First-principles data

We ran DFT (r2SCAN) on WTi3O8 (Immm) and found that its length of lattice vector a is 5.948 Å, its b-axis lattice constant is 6.537 Å, its cell parameter along the c axis is 6.630 Å, its ρ is 5.867 g/cm^3 and its nearest-neighbor distance averaged over all atoms is 1.967 Å.

When SrCa4Ag5 (P4/mmm) (-1% equibiaxial strain in (001)) is calculated with DFT (r2SCAN), the length of lattice vector a is 3.714 Å, the cell parameter along the c axis is 18.58 Å, the ρ is 5.102 g/cm^3, the nearest-neighbor distance averaged over all atoms is 3.192 Å, the shortest Sr nearest-neighbour distance is 3.366 Å and the longest center-to-vertex distance in the Sr coordination polyhedron is 3.850 Å.

We ran hybrid DFT (HSE06) on AcLaTl2Te3Se (C2/m) (-1% equibiaxial strain in (001)) and found that its length of lattice vector a is 16.03 Å, its b-axis lattice constant is 9.250 Å, its cell parameter along the c axis is 9.784 Å, its ρ is 6.786 g/cm^3, its nearest-neighbor distance averaged over all atoms is 3.221 Å and its shortest Te nearest-neighbour distance is 3.232 Å.

We ran DFT-PBEsol on EuAg2Si2 (I4/mmm) (-1.6% equibiaxial strain in (110)) and found that its length of lattice vector a is 4.209 Å, its cell parameter along the c axis is 10.34 Å, its ρ is 7.690 g/cm^3, its nearest-neighbor distance averaged over all atoms is 2.564 Å, its shortest Eu nearest-neighbour distance is 3.143 Å and its longest center-to-vertex distance in the Eu coordination polyhedron is 3.333 Å. Experimentally, unstrained EuAg2Si2 (I4/mmm) has a = 4.309, c = 10.49 Å (diffraction).